| Compound | Space group | System | Method | Remark | Result | experiment |
|---|---|---|---|---|---|---|
| Ta₂HfN₃ | P6̄m2, hexagonal | - | PET-OMat-S (machine-learned potential) | - | G_H 140.0 GPa; VRH Young's modulus 361.6 GPa; elastic tensor component C11 422.7 GPa; elastic tensor component C12 158.2 GPa; elastic tensor component C13 235.7 GPa; elastic tensor component C33 558.6 GPa | - |
| WMoO₆ | P4/mmm, tetragonal | - | MACE-MPA-0 (machine-learned potential) | - | G_H 111.2 GPa; VRH Young's modulus 281.6 GPa; elastic tensor component C11 518.8 GPa; elastic tensor component C12 42.56 GPa; elastic tensor component C13 40.71 GPa; elastic tensor component C33 518.6 GPa | - |
| RuAsSb | Pmn21 | - | DFT (r2SCAN) | - | G_H 100.0 GPa; VRH Young's modulus 243.4 GPa; ν_VRH 0.216; polycrystalline longitudinal sound velocity 5.666 km s⁻¹; shear sound speed (polycrystalline) 3.409 km s⁻¹ | - |
| Ag3Cu3Al2 | R-3m | - | MACE-MPA-0 (machine-learned potential) | - | G_H 23.51 GPa; VRH Young's modulus 65.78 GPa; elastic tensor component C11 177.5 GPa; elastic tensor component C12 81.61 GPa; elastic tensor component C13 67.47 GPa; elastic tensor component C33 192.2 GPa | - |
| In3GaAs3Sb | Pm | - | PET-OMAD-S (machine-learned potential) | - | G_H 24.17 GPa; VRH Young's modulus 62.62 GPa; ν_VRH 0.295; estimated Vickers hardness (empirical correlation) 3.650 GPa; polycrystalline longitudinal sound velocity 3.866 km s⁻¹; shear sound speed (polycrystalline) 2.084 km s⁻¹ | - |
| CsCl-type ZrPd | - | - | MACE-MPA-0 (machine-learned potential) | doubtful: the cell is unstable against strain in DFT | G_H 12.53 GPa; VRH Young's modulus 36.41 GPa; elastic tensor component C11 130.1 GPa; elastic tensor component C12 125.6 GPa; elastic tensor component C44 31.84 GPa; ν_VRH 0.452 | - |
| MgCd₃Zn₄O₈ | P3m1, trigonal | - | MACE-MPA-0 (machine-learned potential) | - | G_H 29.34 GPa; VRH Young's modulus 80.60 GPa; elastic tensor component C11 144.3 GPa; elastic tensor component C12 85.18 GPa; elastic tensor component C13 81.56 GPa; elastic tensor component C33 172.2 GPa | - |
| cinnabar-type mercury selenide | - | - | DFT (r2SCAN) | - | G_H 10.68 GPa; VRH Young's modulus 26.26 GPa; elastic tensor component C11 27.61 GPa; elastic tensor component C12 5.71 GPa; elastic tensor component C13 10.94 GPa | HgSe (F-43m): shear modulus 14.8 GPa (isotropic average of measured elastic constants) |
| wurtzite mercury telluride | P6₃mc, hexagonal | Cmc21 symmetry before relaxation | DFT-PBEsol | - | G_H 13.60 GPa; VRH Young's modulus 36.79 GPa; elastic tensor component C11 60.86 GPa; elastic tensor component C12 35.63 GPa; elastic tensor component C13 26.99 GPa; elastic tensor component C33 72.59 GPa | HgTe (F-43m): shear modulus 14.7 GPa, Young's modulus 39.4 GPa (290 K, Hill average from single-crystal stiffnesses) |
| 3C-SiC | F-43m | - | DFT-PBE | - | G_H 184.9 GPa; VRH Young's modulus 430.5 GPa; elastic tensor component C11 383.0 GPa; elastic tensor component C12 128.9 GPa; elastic tensor component C44 237.8 GPa | shear modulus 192 GPa (zinc blende (3C, beta), quoted earlier experiment), Young's modulus 440 GPa (3C), C11 390 GPa (cubic), C12 142 GPa (cubic), C44 256 GPa (β, single crystal, 298 K) |
| ZnIrAs₂ | R3m, rhombohedral | - | MACE-MPA-0 (machine-learned potential) | - | G_H 7.31 GPa; VRH Young's modulus 21.01 GPa; elastic tensor component C11 58.32 GPa; elastic tensor component C12 45.13 GPa; elastic tensor component C13 55.28 GPa; elastic tensor component C33 101.6 GPa | - |
| Ba₂PbHfO₆ | P4/mmm, tetragonal | - | SevenNet-0+D3(BJ) (machine-learned potential) | - | G_H 80.55 GPa; VRH Young's modulus 200.5 GPa; elastic tensor component C11 258.7 GPa; elastic tensor component C12 64.25 GPa; elastic tensor component C13 66.29 GPa; elastic tensor component C33 265.1 GPa | - |
| w-indium nitride | - | - | DFT-PBE | - | G_H 53.54 GPa; VRH Young's modulus 140.4 GPa; elastic tensor component C11 202.7 GPa; elastic tensor component C12 95.57 GPa; elastic tensor component C13 77.52 GPa; elastic tensor component C33 210.9 GPa | C12 104 GPa (wurtzite, 300 K); InN (P63mc): C11 225 GPa (film, grazing-incidence inelastic x-ray scattering), C13 108 GPa (film, grazing-incidence inelastic x-ray scattering), C33 265 GPa (film, grazing-incidence inelastic x-ray scattering) |
| GaB4N3P2 | R3m | - | PET-OMAD-S (machine-learned potential) | - | G_H 126.2 GPa; VRH Young's modulus 314.4 GPa; elastic tensor component C11 339.7 GPa; elastic tensor component C12 143.3 GPa; elastic tensor component C13 89.39 GPa; elastic tensor component C33 555.3 GPa | - |
| SnGe | F-43m | - | GFN1-xTB (tight binding) | - | G_H 22.66 GPa; VRH Young's modulus 60.91 GPa; elastic tensor component C11 86.38 GPa; elastic tensor component C12 54.31 GPa; elastic tensor component C44 28.57 GPa | - |
| WSiC₂ | P3m1, trigonal | - | PET-OMat-S (machine-learned potential) | - | G_H 80.24 GPa; VRH Young's modulus 214.3 GPa; elastic tensor component C11 331.1 GPa; elastic tensor component C12 176.5 GPa; elastic tensor component C13 121.6 GPa; elastic tensor component C33 457.9 GPa | - |